First-principles data

Si2GeO6 (C2), +1.5% uniaxial strain along [100] by PBE0@PBE → calculated band gap 7.23 eV
KNaGeF6 (#216) by PBEsol → calculated band gap 5.95 eV
lead strontium zirconium oxide (PbSrZr2O6) (#123), on the lattice of BaSrZr2O6 by HSE06@PBE → calculated band gap 4.43 eV
stishovite (SiO2) (P42/mnm) by GW (G0W0 from PBE) → calculated band gap 7.86 eV; vs observed: optical gap 8.75 eV (single crystal, 290 K, optical absorption threshold)
intermetallic Ag2PdAl (#156), at 2.5 GPa by BLYP → calculated band gap 0.00 eV
ordered Zn0.5Cd0.25Hg0.25S (#111), on the lattice of Zn2CdHgSe4 by HSE06@PBE → calculated band gap 1.42 eV
ordered PbZr0.5Ti0.5O3 (#25), -0.5% biaxial strain in the (100) plane by PBEsol → calculated band gap 2.21 eV
potassium rubidium chromium oxide (KRbCr2O3) (#166), at 3 GPa by PBEsol+U → calculated band gap 0.00 eV
matlockite (PbFCl) (#129) by vdW-DF2 → calculated band gap 3.32 eV; vs observed: band gap 5.2 eV (single crystal, reflection spectroscopy)
LiBSe2 (#160) by PBEsol → calculated band gap 0.00 eV
magnesium arsenide (Mg3As2) (#224) by PW91 → calculated band gap 0.37 eV; vs observed: Mg3As2 (cubic, Ia-3): band gap 2.6 eV
Laves phase CsBi2 by rSCAN → calculated band gap 0.00 eV; vs observed: band gap 0 eV (a metal, no gap)
Zr3Si3N8 (R3) by PBE → calculated band gap 2.44 eV
ordered Sc0.25Ga0.25Al0.5N (#6), +4.5% biaxial strain in the (010) plane by revPBE → calculated band gap 2.64 eV
ZnSiN2 (#160) by PBE+D3 → calculated band gap 0.66 eV
ordered W0.25Mo0.75S2 (#6) by r²SCAN+D3(BJ) → calculated band gap 0.00 eV
cinnabar HgTe, at 0.5 GPa by GW (G0W0 from PBE) → calculated band gap 0.97 eV; vs observed: HgTe (F-43m) at ambient pressure: band gap 0.0 eV (300 K)
NbMoCN (#156), +0.5% uniaxial strain along [0001] by PBE → calculated band gap 0.00 eV
AlBNP (#156) by PBEsol → calculated band gap 1.12 eV
intermetallic Fe2Au3Ni3 (#115) by PBEsol → calculated band gap 0.00 eV
potassium niobium oxide (KNbO3) (#38) by GW (G0W0 from PBE) → calculated band gap 3.57 eV
intermetallic Hf5Nb3 (#6), at 15 GPa by WC → calculated band gap 0.00 eV
chalcopyrite CuBS2 by GW (G0W0 from PBEsol) → calculated band gap 2.41 eV; vs observed: optical gap 3.61 eV (at an unstated temperature, by diffuse reflectance, on a powder)
NbPBr (#187) by PBEsol → calculated band gap 0.00 eV